Simulation summary

As measured, unstrained Co (phase not stated) has an ordered moment of 1.71 μB (for Co, net of 3d and 4s parts, neutron diffraction).
Task: estimate the HSE06 result for ε-cobalt [P4_132] (-3.6% equibiaxial strain in (001)).
Answer: average DOS within approximately ±0.4 eV of the Fermi level 0.313 states/eV per atom, near-E_F spin polarization -37.57 % and largest local spin magnetic moment μ_spin 2.036 μB

Q: What does r²SCAN+rVV10 give for AgFe2SbTe4 [Ama2] (remark: not the ground state; doubtful: it includes the strain energy of another functional's geometry)?
A: The formation energy is 0.1 eV atom⁻¹.

When GeO2 (P42/mnm) is measured, the volume is 9.23 Å³/atom (diffraction).
Q: What does rigid-ion Morse (force field) give for GeO2 [I4/m]?
A: The mean atomic volume is 12 Å3/atom.

Task: estimate the PBEsol result for SrCaIrRh3 [R3m].
Answer: average DOS within approximately ±0.2 eV of the Fermi level 1.062 states/eV per atom

Task: estimate the r2SCAN result for ordered Ta0.25Nb0.75W0.5Mo1.5 [Immm] (12 GPa).
Answer: a-axis length 4.479 angstrom, lattice parameter b 8.872 angstrom, cell parameter along the c axis 9.471 angstrom, theoretical density 12.38 g/cm3, average nearest-neighbor distance 2.710 angstrom and minimum first-shell distance around Nb 2.707 angstrom

Task: estimate the TASK result for LaNi2S4 [I41/a] (spins ferromagnetic).
Answer: largest local spin magnetic moment μ_spin 0.370 μB

Q: What does SCAN give for In3NAs2 [Imm2] (remark: doubtful: it includes the strain energy of another functional's geometry)?
A: The formation energy is -0.1 eV atom⁻¹.

Task: estimate the TASK result for ordered AlP0.4As0.2Sb0.4 [Imm2] (6 GPa).
Answer: CBM effective mass 0.49 m₀

Q: What does r2SCAN give for Ti3Ru3Si2Ge [P-6]?
A: The mean atomic volume is 14 Å3/atom.

Q: What does PBEsol give for PbMn2Cl6 [P-31m] (remark: without LO-TO splitting)?
A: The highest phonon wavenumber at q = 0 (without LO–TO splitting) is 255 cm-1.

Task: estimate the HSE06+D3(BJ) result for VS3 [P-1] (remark: doubtful: it includes the strain energy of another functional's geometry).
Answer: formation energy -1.0 eV atom⁻¹

Q: What does r2SCAN give for WCr2PtC [P4/mmm] (+0.5% equibiaxial strain in (001))?
A: The average DOS within approximately ±0.4 eV of the Fermi level is 0.684 states/eV per atom, the largest local spin magnetic moment μ_spin is 1.922 μB, the E(ε) − E(0) is 1.064 meV per atom and the direction-averaged in-plane stress σ_ip (positive for tension) is 2.527 GPa.